Formula	Symmetry	System	Functional	Remark	Result	expt.
Cu15B16HSe31S	P1	-	r2SCANh	-	calculated band gap 2.32 eV	-
BaDyCuSe₃	Cmcm, #63	Hᵢ defect	r2SCAN+rVV10, against HSE06's band edges	4f levels left out	donor ionization energy ΔED from the conduction band edge 0.55 eV; acceptor CTL w.r.t. VBM 1.18 eV; distance of the deepest charge transition level from the closer band edge 0.55 eV	-
Zr5C4N	R-3m	interstitial H	r2SCAN meta-GGA	-	change in total magnetization of the cell upon insertion of one H atom 0.00 μB	-
Rb3Y3Se4S2	Cmcm	-	r2SCAN meta-GGA	-	density ρ 4.23 g/cm3; formation energy with respect to competing phases 4 meV atom⁻¹; atomisation energy per atom 4.63 eV/atom	-
GeSi₄H₂	P-3m1, #164	-	r2SCAN+D4	-	shear modulus G 29 GPa; elastic modulus 67 GPa	-
InGa₂AlAs₄	I-42m, #121	-	r2SCAN+rVV10	-	density ρ 5.06 g/cm3; formation energy with respect to competing phases 13 meV atom⁻¹; atomisation energy per atom 3.54 eV/atom	-
MgPt₄Sn	I4/mmm, #139	-	GGA-PBEsol	-	shear modulus G 34 GPa; elastic modulus 89 GPa	-
C₄₉O	R3m, #160	-	HSE06 hybrid DFT	-	magnetic moment per atom 0.00 μB/atom	-
Ti(SO₄)(SeO₃)	P-3, #147	-	r2SCAN+rVV10	-	bulk modulus B0 35 GPa	-
CoSi₄	P4/mmm, #123	-	r2SCAN meta-GGA	-	shear modulus G 103 GPa; elastic modulus 253 GPa	-
HfW₂O₆(011) slab	P2₁/c, #14	-	r2SCAN meta-GGA	-	WF 4.38 eV	-
monoclinic LaTaO₄	-	Vac(O) defect	r2SCAN, against HSE06's band edges	-	oxygen-vacancy donor ionization energy (EC − ED) 0.71 eV; distance of the deepest charge transition level from the closer band edge 1.11 eV	-
Ni5Ta4O15	P-3	-	HSE06 hybrid DFT	-	calculated smallest direct band-gap energy Eg,dir 4.43 eV; density ρ 8.18 g/cm3; formation energy with respect to competing phases 19 meV atom⁻¹	-
Sr2MgOsSi2	P4/nmm	elements: metals	GGA-PBEsol	-	lowest antisite pair formation energy 1.99 eV	-
CdZn₂Sn₃N₆(010) slab	Pna2₁, #33	-	r2SCAN+rVV10	-	surface energy 1.75 J m⁻²	-
Hf₃GeSi₅(010) slab	Cmcm, #63	-	r2SCAN meta-GGA	-	surface energy 1.62 J m⁻²	-
AlTi₇N₈	Fm-3m, #225	-	r2SCAN meta-GGA	-	shear modulus G 195 GPa; elastic modulus 478 GPa	-
Ba₂NiO₄	I4/mmm, #139	-	r2SCAN meta-GGA	-	heat of formation -2.09 eV/atom	-
monoclinic InVO₄	C2/m, #12	-	r2SCAN+rVV10	-	density ρ 4.64 g/cm3; formation energy with respect to competing phases 26 meV atom⁻¹; atomisation energy per atom 5.45 eV/atom	InVO4 (phase not stated): density 4.61 g/cm³ (crystalline phase)
HgAl₂S₄	I-4, #82	-	r2SCAN+rVV10	-	average volume per atom 22.3 Å³/atom	volume 22.07 Å³/atom (diffraction)
Y₂MgSiO₆	P2₁/c, #14	Cuᵢ defect	the study of a defect (r2SCAN, against HSE06's band edges)	-	defect formation energy (DFE) with EF at the center of the band gap, under defect-favoring growth conditions 5.75 eV; Cu_i formation energy (EF at midgap, elemental Cu reference) 5.75 eV	-
NiAu₆Zn	Fm-3m, #225	-	r2SCAN meta-GGA	-	maximum magnetic moment on an individual atom 0.41 μB; Js 0.03 T; absolute spin polarisation at the Fermi level 4 %; ferromagnetic stabilization energy relative to the lowest competing magnetic order 11 meV per magnetic atom	-
Li₄Cd₂P₂Se	P-3m1, #164	-	HSE06 hybrid DFT	-	calculated band gap 2.07 eV	-
GdTiNbO₆	Pna2₁, #33	-	r2SCAN meta-GGA	-	shear modulus G 78 GPa; elastic modulus 201 GPa	-
NaCa₁₂BiSn₄Te₁₈(001) slab	P4/mmm, #123	-	r2SCAN meta-GGA	-	surface energy 0.32 J m⁻²	-
KY₆Si₇	Cmcm, #63	-	r2SCAN meta-GGA	-	bulk modulus B0 56 GPa	-
Cu2MoTe4	I-42m	-	r2SCAN+rVV10	-	bulk modulus B0 27 GPa	-
SrCe₂O₄	Fd-3m, #227	-	r2SCAN meta-GGA	the magnetic order is undecided	magnetic moment per atom 0.29 μB/atom	-
Mg₃ZnInSbTe₄	Cm, #8	-	HSE06 hybrid DFT	-	heat of formation -0.75 eV/atom	-
Au₂SnWO₆	C2, #5	-	r2SCAN meta-GGA	-	average volume per atom 16.0 Å³/atom	-
KB₃CN₂	Cmcm, #63	-	HSE06 hybrid DFT	-	calculated band gap 1.22 eV	-
BeZrI₆(13-1) slab	Cm, #8	-	r2SCAN meta-GGA	-	surface energy 0.06 J m⁻²	-